First-principles data

Task: estimate the DFT-PBEsol result for YZn₂GaAl in #44.
Answer: mean atomic volume 18 Å³ per atom

Task: estimate the DFT (LDA) result for wurtzite boron monophosphide in #186 (+0.8% strain applied along the [112̄0] axis).
Answer: mean atomic volume 11 Å³ per atom
Experimentally, unstrained BP (F-43m) has a volume of 11.68 Å³/atom (diffraction).

Q: What does DFT-r2SCAN give for lithium zinc chloride (Li₂ZnCl₄) in #111?
A: The mean atomic volume is 23 Å³ per atom.
In the lab, Li2ZnCl4 (Fd-3m) shows a volume of 19.77 Å³/atom (diffraction).

Task: estimate the PET-OMat-S (machine-learned potential) result for Mg₂CdZnO₄ in #115 (under an applied pressure of 2 GPa).
Answer: mean atomic volume 13 Å³ per atom

Task: estimate the SevenNet-0 (machine-learned potential) result for ScZn₃ in #225.
Answer: mean atomic volume 16 Å³ per atom

Task: estimate the DFT-HSE06 result for ScZrZnCd in #139.
Answer: mean atomic volume 20 Å³ per atom

Q: What does SevenNet-l3i5+D3(BJ) (machine-learned potential) give for Cd₂HfO₄ in #12?
A: The mean atomic volume is 14 Å³ per atom.

Task: estimate the DFT-r2SCAN result for LiScPtSn in #216 ((001)-plane biaxial strain: +1%).
Answer: mean atomic volume 17 Å³ per atom